Calculated properties

1. MnWF6 (No. 148): PET-OMat-S (machine-learned potential) elastic constant C44 20.86 GPa
2. Al4B3P7 (No. 8), +1% biaxial strain in the (001) plane: GGA-PBE energy relative to the unstrained cell 2.239 meV/atom, mean in-plane stress, positive in tension 2.191 GPa
3. SiO2 (No. 9): PBE+D3 volume 13.9 Å³ per atom; vs observed: volume = 14.74 Å³/atom (diffraction)
4. IrWO5 (Amm2), +2% uniaxial strain along [010]: GGA-PBE calculated band gap 0.00 eV